Calculated properties

Crystal & Space group & System & Functional & Remark & Result & lab value \\
\hline
Y$_3$ReO$_8$ & #63 & - & MACE-MPA-0 (machine-learned potential) & - & volume 12.7 Å³/atom & Y3ReO8 (P21/c): volume 12.09 Å³/atom (diffraction) \\
ordered Zn$_2$Sn$_{0.5}$Si$_{0.5}$O$_4$ & #10 & - & rigid-ion Morse (force field) & - & lowest optical phonon at the zone centre (negative if imaginary) -177.3 cm⁻¹ & - \\
HfGeSi$_2$O$_8$ & #119 & on the lattice of HfZrSi2O8 & GGA-PBE & - & mean distance to the nearest neighbour 1.739 Å; mean distance from the Ge site to its 8 nearest neighbours 2.185 Å & - \\
HfNbTi$_2$O$_8$ & #8 & +1.5% biaxial strain in the (001) plane & GGA-PBEsol & - & lattice constant a 12.80 Å; lattice constant b 3.926 Å; lattice constant c 6.612 Å; density 5.187 g/cm³; mean distance to the nearest neighbour 1.910 Å; shortest distance from O to its first shell of neighbours 1.788 Å & - \\
GdFeO3-type BaZrS$_3$ & - & +3% biaxial strain in the (100) plane & r²SCAN & doubtful & static dielectric constant 40.0 & unstrained BaZrS3 (distorted perovskite (GdFeO3 type), Pnma): static permittivity 80 (single crystal, impedance spectroscopy) \\
HfZrWSe6 & P3m1 & - & rev-vdW-DF2 & - & density 7.381 g/cm³; mean distance to the nearest neighbour 2.640 Å; lattice constant a 3.621 Å; lattice constant c 18.37 Å; mean distance from the W site to its 6 nearest neighbours 2.599 Å & - \\
CdSc2Se4 & - & sheet & r²SCAN & - & electron affinity 4.04 eV & - \\
ordered Ga$_{0.75}$Al$_{0.25}$P$_{0.5}$As$_{0.5}$ & #8 & +1.5% uniaxial strain along [001] & GGA-PBE & - & longest distance from Al to its first shell of neighbours 2.498 Å; mean transverse strain -0.324 % & - \\